DFT results

SevenNet-0 (machine-learned potential) gives Li2PdSb in F-43m a volume of 16 Å³/atom. vdW-DF3-opt1 predicts that PtCu2Al in P4/mmm (on the lattice of NiCu2Al) has a density of states within about 0.2 eV of the Fermi level of 0.371 states/eV per atom and a mean Fermi velocity of 6.570 10⁵ m/s. rev-vdW-DF2 predicts that ZnHgSeTe in P3m1, trigonal (-1.5% biaxial strain in the (001) plane) has a mean in-plane stress, positive in tension of -1.207 GPa. LDA+U predicts that NaHg2AlS4 in I-42m has a computed smallest direct gap of 0.903 eV. GFN1-xTB (tight binding) predicts that rhombohedral graphite (C) (-2.4% biaxial strain in the (0001) plane, other dimensions held) has an energy relative to the unstrained cell of 49.65 meV/atom and a mean in-plane stress, positive in tension of -41.08 GPa. When YNbO4 (C2/c) is measured, the band gap is 4.1 eV. HSE predicts that YNbO4 in Cmcm, orthorhombic has a computed smallest direct gap of 5.851 eV. r2SCAN+D3(BJ)-ATM gives InAl3PAs3 in Pmm2, orthorhombic (at 2 GPa) a static dielectric constant of 11. rev-vdW-DF2 gives K2CdSiSe4 in I-4 a computed band gap of 1.8 eV. AM05 predicts that Hf2SnSb3 in P-4m2 (+1.5% biaxial strain in the (100) plane) has a density of states within about 0.2 eV of the Fermi level of 0.384 states/eV per atom. r²SCAN predicts that Li2CuSbS4 in I-4, tetragonal has a density of 3.249 g/cm³, a mean distance to the nearest neighbour of 2.341 Å, a lattice constant a of 5.593 Å, a lattice constant c of 10.70 Å, a mean distance from Cu to its 4 nearest neighbours of 2.293 Å and a mean distance from Li to its 4 nearest neighbours of 2.443 Å. HSE12s predicts that Ta2MnFeRu4 in I4/mmm, tetragonal has a longitudinal speed of sound in a polycrystal of 5.835 km/s, a transverse speed of sound in a polycrystal of 3.223 km/s and an elastic Debye temperature of 436.9 K. DFT-LDA gives MgLaGa2 in P4/mmm, tetragonal a density of states within about 0.2 eV of the Fermi level of 0.490 states/eV per atom. evGW@r2SCAN predicts that AuAlSe2 in I-42d, tetragonal has a computed smallest direct gap of 1.250 eV. r²SCAN gives LaYTa2O8 in P2, monoclinic (-2.4% biaxial strain in the (001) plane) an energy relative to the unstrained cell of 12.12 meV/atom and a mean in-plane stress, positive in tension of -6.447 GPa. HSEsol predicts that Ta2AuAl in P4/mmm has a bulk modulus of 198 GPa. TM predicts that Sr4As2O in I4mm, tetragonal has a formation energy of -1.7 eV/atom. HSE predicts that SrTi2Pt2 in I4/mmm, tetragonal (remark: doubtful: it includes the strain energy of another functional's geometry) has a formation energy of -0.8 eV/atom. SOGGA predicts that Sr3CaH8 in I4/mmm, tetragonal (remark: doubtful: the gap is so narrow that the bands may be crossed or inverted) has a computed band gap of 0.1 eV. HSE predicts that AuAgCl6 in R-3 (remark: without LO-TO splitting) has a highest zone-center phonon frequency of 328 cm-1. DFT-LDA predicts that AuInSb2 in P4/mmm, tetragonal (remark: doubtful: it includes the strain energy of another functional's geometry) has a formation energy of 0.1 eV/atom. GGA-PBEsol predicts that Ag4TiTe2S2 in C2, monoclinic has a longitudinal speed of sound in a polycrystal of 3.515 km/s, a transverse speed of sound in a polycrystal of 1.654 km/s and an elastic Debye temperature of 191.5 K. PBEsol+D3 gives Sr4Se3Te in I4/mmm a volume of 31 Å³/atom. HSE gives GdGaAl3 in I4mm, tetragonal a density of states within about 0.2 eV of the Fermi level of 0.424 states/eV per atom, a spin polarisation near the Fermi level of 1.84 % and a largest spin moment on one atom of 7.183 μB. In experiments on MgAgSb (I-4c2), the volume is 22.27 Å³/atom (diffraction). GGA-PBEsol predicts that β-MgAgSb in P4/nmm has a volume of 22 Å³/atom. When unstrained SnS2 (P-3m1) is measured, the highest zone-centre phonon is 339 cm⁻¹ (single crystal, room-temperature far-infrared reflectivity). PET-MAD-S 1.6 (machine-learned potential) gives SnS2 in Pnnm (on the lattice of PbS2) (remark: without LO-TO splitting) a highest zone-center phonon frequency of 470 cm-1. PET-MAD-S 1.6 (machine-learned potential) predicts that GaAl3N3As in Cm, monoclinic (remark: without LO-TO splitting) has a highest zone-center phonon frequency of 672 cm-1. HISS+SOC predicts that Ag2Cd2In2TeSe5 in P1, triclinic has a computed smallest direct gap of 1.095 eV and a hole mass (harmonic mean over directions) of 0.257 m_e. GGA-PBEsol predicts that Cd3Sc3As3SeS2 in Cm, monoclinic (remark: doubtful: it relaxed to a cell whose proportions differ from the given one's by over 8%) has a static dielectric constant of 12. HISS predicts that CrSe2 in Pa-3, cubic (on the lattice of CrS2) has a density of states within about 0.4 eV of the Fermi level of 0.087 states/eV per atom, a spin polarisation near the Fermi level of 20.59 % and a largest spin moment on one atom of 2.764 μB. GGA-PBEsol gives Lu2CuO4 in Cmce, orthorhombic a density of states within about 0.4 eV of the Fermi level of 0.160 states/eV per atom. HSE predicts that Al3PAs2 in I-4m2 (+0.8% biaxial strain in the (110) plane) has a computed smallest direct gap of 2.522 eV, an energy relative to the unstrained cell of 1.081 meV/atom and a mean in-plane stress, positive in tension of 0.989 GPa. GGA-PBEsol gives NiAl5 in I4/mcm, tetragonal a phonon-limited resistivity at 300 K of 12 μΩ cm.